KAgSe (Pnma) by r2SCAN+rVV10 => volume 24.3 Å³/atom; vs measured: KAgSe (P4/nmm): volume = 25.84 Å³/atom (diffraction)
Rb2ZnCrF6 (P4/mmm) by DFT-PBEsol => volume 14.2 Å³/atom
CaCO3 (P2_1) by DFT (r2SCAN) => volume 11.9 Å³/atom; vs measured: CaCO3 (R-3c): volume = 12.24 Å³/atom (diffraction)
Sr2HfGeO6 (R-3) by DFT (r2SCAN) => volume 12.3 Å³/atom
ThTe2I2 (C2/m) by r2SCAN+rVV10 => volume 40.1 Å³/atom; vs measured: volume = 39.44 Å³/atom (diffraction)
K2CeBr6 (C2/m) by r2SCAN+rVV10 => volume 34.4 Å³/atom
LiCa2H4 (I4/mmm) by DFT (r2SCAN) => volume 11.7 Å³/atom
NaAuSb (Pmmn) by DFT (r2SCAN) => volume 25.3 Å³/atom